1. monoclinic Fe5Ni6Si [C2/m]: r2SCAN net magnetic moment μ 1.49 μB/atom
2. trigonal Co3CuInBi [P3m1]: PBEsol+SOC net magnetic moment μ 0.21 μB/atom
3. tetragonal Lu2IrCo [P4/mmm]: HSE06 net magnetic moment μ 0.15 μB/atom
4. rhombohedral PbIrF6 [R-3]: r2SCAN net magnetic moment μ 0.12 μB/atom
5. tetragonal MnCo2Ni9 [I4/mmm], ordering with I4/mmm symmetry, 67% of pairs unlike: r2SCAN net magnetic moment μ 1.17 μB/atom
6. orthorhombic NbV2Pb6 [C222]: PBEsol net magnetic moment μ 0.34 μB/atom
7. rhombohedral BiGa2FeO6 [R3]: r2SCANh (remark: not the ground state) net magnetic moment μ 0.50 μB/atom
8. Fe4CoSe8 [C2/m]: r2SCAN net magnetic moment μ 0.74 μB/atom
9. monoclinic MnPdSeS3 [Cm], -0.8% axial strain in the [010] direction: rSCAN net magnetic moment μ 0.49 μB/atom
10. tetragonal Ru2Cu7Al3 [I-4m2], (001) biaxial strain, ε = +2%: BEEF-vdW net magnetic moment μ 0.04 μB/atom
11. anhydrous copper nitroprusside (FeCuC5N6O), (110) biaxial strain, ε = +0.8%: WC net magnetic moment μ 0.07 μB/atom
12. rhombohedral KFeO3 [R-3]: PBEsol net magnetic moment μ 0.00 μB/atom
13. tetragonal GdScSi [I4/mmm]: r2SCAN net magnetic moment μ 2.69 μB/atom
14. D019 Ni3In, ferromagnetic: PBEsol net magnetic moment μ 0.12 μB/atom
15. orthorhombic manganese monoboride (MnB) [Cmcm], (001) biaxial strain, ε = +3%: LDA net magnetic moment μ 0.78 μB/atom [experiment: unstrained MnB (Cmcm): saturation moment per atom = 0.77 μB (10 K, vibrating-sample magnetometry)]
16. MnAl2 [P4/mmm]: r2SCAN+SOC net magnetic moment μ 0.61 μB/atom